DFT results

Ta3Ni [Pm-3n, cubic] was studied in GGA-PBEsol, where its volume per atom equals 16.0 Å3/atom.
ordered Ca2CdAs0.5P0.5Sb [Cm, monoclinic] was studied in r2SCAN meta-GGA, where its volume per atom equals 27.6 Å3/atom.
Experimentally, Co (Fm-3m) has a volume of 11.13 Å³/atom (291 K, diffraction). Co (cobalt metal) [R-3m, rhombohedral] was studied in r2SCAN meta-GGA, where its volume per atom equals 11.1 Å3/atom.
InBiTe2 [Cm, monoclinic] was studied in GAM, where its volume per atom equals 41.1 Å3/atom.